When CrO3 (Ama2) is measured, the volume is 14.71 Å³/atom (diffraction). PBE+D3(BJ) gives CrO3 (Ama2) an average volume per atom of 15 Å³/atom.

PBEsol gives KBi2 (Fd-3m) (+2.4% biaxial strain in the (001) plane) (remark: doubtful: the k-mesh, or the interpolation on it, may be too coarse) an average volume per atom of 36 Å³/atom.

PBEsol gives the lead titanium tin oxide Pb2TiSnO6 (#123) an average volume per atom of 13 Å³/atom.

GFN1-xTB (tight binding) predicts that the hafnium zirconium titanium sulfide HfZrTi2S8 (#6) (-3.6% (001) biaxial strain) (remark: doubtful: it relaxed to a cell whose proportions differ from the given one's by over 8%) has an average volume per atom of 18 Å³/atom.

PBEsol predicts that intermetallic Lu4PtCd (#216) has an average volume per atom of 24 Å³/atom.

In experiments on FeInO3 (P63/mmc) at ambient pressure, the volume is 11.67 Å³/atom (296 K, diffraction). PBEsol predicts that the iron indium oxide FeInO3 (#155) (pressure: 4 GPa) has an average volume per atom of 11 Å³/atom.

In the lab, unstrained ZnO (P63mc) shows a volume of 11.90 Å³/atom (293 K, diffraction). PBEsol gives body-centered tetragonal zinc monoxide (uniaxial strain ε = -2.25% along [100]) an average volume per atom of 12 Å³/atom.

As measured, LaPtSn (Pnma) has a volume of 23.63 Å³/atom (diffraction). PET-OMat-S (machine-learned potential) gives HP-LaPtSn an average volume per atom of 24 Å³/atom.

PET-OMAD-S (machine-learned potential) predicts that LaSc2S4I (#123) (uniaxial strain ε = -2% along [100]) has an average volume per atom of 30 Å³/atom.

PET-OMat-S (machine-learned potential) predicts that intermetallic La2PdNiGa4 (#38) has an average volume per atom of 21 Å³/atom.

PBEsol gives tungsten triselenide (WSe3) (#221) an average volume per atom of 29 Å³/atom.

PBE+U gives Rb2KNi3F9 (P4/mmm) an average volume per atom of 14 Å³/atom.

GFN1-xTB (tight binding) predicts that GaIn2BN4 (#8) (pressure: 6 GPa) has an average volume per atom of 12 Å³/atom.

PBE+D3(BJ) gives 2H-WSSe (P63mc) an average volume per atom of 19 Å³/atom.

PET-OMat-S (machine-learned potential) gives Si2GeO6 (#21) (uniaxial strain ε = +1% along [100]) an average volume per atom of 15 Å³/atom.

MACE-MPA-0 (machine-learned potential) gives Ge3Si (#156) (-1.2% (0001) biaxial strain) an average volume per atom of 22 Å³/atom.

Experiment gives unstrained HfSiO4 (I41/amd) a volume of 10.73 Å³/atom (diffraction). PET-MAD-S 1.6 (machine-learned potential) predicts that hafnium(IV) silicate (HfSiO4) (#141) (uniaxial strain ε = +2.4% along [100]) has an average volume per atom of 11 Å³/atom.

PBE gives the calcium dysprosium cobalt antimonide Ca2DyCoSb3 (#62) an average volume per atom of 28 Å³/atom.

vdW-DF predicts that the barium cadmium antimonide BaCd2Sb2 (#164) has an average volume per atom of 35 Å³/atom.

PBEsol predicts that Ti3Zn5 (P4/mmm) has an average volume per atom of 15 Å³/atom.

rigid-ion Morse (force field) predicts that the calcium strontium titanium oxide Ca2SrTi3O9 (#38) (remark: doubtful) has an average volume per atom of 12 Å³/atom.

PBEsol gives LaYCo4Au4As4 (Pm) an average volume per atom of 17 Å³/atom.

PBE predicts that the hafnium tungsten titanium oxide HfW2TiO8 (#35) (-1.5% (001) biaxial strain) has an average volume per atom of 12 Å³/atom.

r²SCAN gives Sn5C4Ge (#160) (pressure: 10 GPa) an average volume per atom of 17 Å³/atom.